With r²SCAN+rVV10, we obtain for K2Te5 (C2/m) a shear modulus of elasticity of 9 GPa and a Young modulus of 23 GPa.

With GGA-PBE, we obtain for body-centered cubic V a shear modulus of elasticity of 35 GPa and a Young modulus of 100 GPa. Experiment gives it a shear modulus of 46.7 GPa (A2) and a Young's modulus of 130 GPa (293 K).

With r²SCAN, we obtain for Zr2TaB6 (P6/mmm) a shear modulus of elasticity of 224.6 GPa and a Young modulus of 526 GPa.

Calculations on MgPd (P4/mmm) with GGA-PBE yield a shear modulus of elasticity of 38 GPa and a Young modulus of 100 GPa.

With r²SCAN+rVV10, we obtain for Cs2Tl2Al3F13 (P2/m) a shear modulus of elasticity of 22 GPa and a Young modulus of 55 GPa.

Calculations on Eu2RhPd2Si3 (Amm2) with r²SCAN yield a shear modulus of elasticity of 39 GPa and a Young modulus of 104 GPa.

With r²SCAN, we obtain for Re2FeB2 (Immm) a shear modulus of elasticity of 164 GPa and a Young modulus of 424 GPa.

Calculations on HfIr3B2 (P6/mmm) with r²SCAN yield a shear modulus of elasticity of 141 GPa and a Young modulus of 365 GPa.

Calculations on Ca2In3 (P4/mbm) with r²SCAN yield a shear modulus of elasticity of 21 GPa and a Young modulus of 54 GPa.

Calculations on BP (P-3m1) with r²SCAN yield a shear modulus of elasticity of 148.7 GPa and a Young modulus of 344 GPa. When BP (F-43m) is measured, the shear modulus is 136 GPa and the Young's modulus is 362 GPa (polycrystal, nanoindentation).

Calculations on MnCoAs (P-62m) with r²SCAN+rVV10 yield a shear modulus of elasticity of 65 GPa and a Young modulus of 170 GPa.

With GGA-PBE, we obtain for LiAl2B6 (P6/mmm) a shear modulus of elasticity of 122 GPa and a Young modulus of 296 GPa.

With r²SCAN, we obtain for gersdorffite (NiAsS) (P2_13) (nonmagnetic calculation) a shear modulus of elasticity of 67 GPa and a Young modulus of 168 GPa.

Calculations on LaNBr (C2/m) with r²SCAN+rVV10 yield a shear modulus of elasticity of 20 GPa and a Young modulus of 51 GPa.

Calculations on La2GaPS6 (Pc) with r²SCAN yield a shear modulus of elasticity of 23 GPa and a Young modulus of 60 GPa.

Calculations on Sr2PdCu3 (P6/mmm) with r²SCAN yield a shear modulus of elasticity of 24.9 GPa and a Young modulus of 65.1 GPa.

With r²SCAN, we obtain for ThCH (C2/m) a shear modulus of elasticity of 45 GPa and a Young modulus of 119 GPa.

Calculations on CeScSi-type GdTiGe with r²SCAN yield a shear modulus of elasticity of 57 GPa and a Young modulus of 141 GPa.

Calculations on Nb2B3 (Cmcm) with r²SCAN yield a shear modulus of elasticity of 220 GPa and a Young modulus of 527 GPa.

With r²SCAN, we obtain for LaGdRhTe3 (Cmcm) a shear modulus of elasticity of 18 GPa and a Young modulus of 48 GPa.

Calculations on Gd2Rh11H7 (P4/mmm) with r²SCAN yield a shear modulus of elasticity of 66 GPa and a Young modulus of 176 GPa.

With r²SCAN, we obtain for BaSr2SiO5 (I4/mcm) a shear modulus of elasticity of 57 GPa and a Young modulus of 143 GPa.

Calculations on Pt2CoGa (I4/mmm) with r²SCAN yield a shear modulus of elasticity of 81.7 GPa and a Young modulus of 217 GPa.

Calculations on calcite-type GaBO3 (R-3c) with r²SCAN yield a shear modulus of elasticity of 117 GPa and a Young modulus of 297 GPa.

With GGA-PBE, we obtain for NaHF2 (I4/m) (no spin) a shear modulus of elasticity of 4 GPa and a Young modulus of 12 GPa.

With r²SCAN, we obtain for CsNaBe2F6 (P2_1) a shear modulus of elasticity of 12.6 GPa and a Young modulus of 32 GPa.

With r²SCAN+rVV10, we obtain for RbP2ON3 (P2_1) a shear modulus of elasticity of 31 GPa and a Young modulus of 80 GPa.

With r²SCAN, we obtain for LaOsN3 (R-3c) a shear modulus of elasticity of 67 GPa and a Young modulus of 185 GPa.

Calculations on RbKPb2S3 (Cc) with r²SCAN+rVV10 yield a shear modulus of elasticity of 12 GPa and a Young modulus of 30 GPa.

Calculations on LaMgIrIn4 (P4/mmm) with r²SCAN yield a shear modulus of elasticity of 45.4 GPa and a Young modulus of 113 GPa.

With r²SCAN, we obtain for KNaPtC2 (P6_3mc) a shear modulus of elasticity of 18 GPa and a Young modulus of 49 GPa.

Calculations on tetragonal CaSi2 with GGA-PBE yield a shear modulus of elasticity of 36 GPa and a Young modulus of 91 GPa.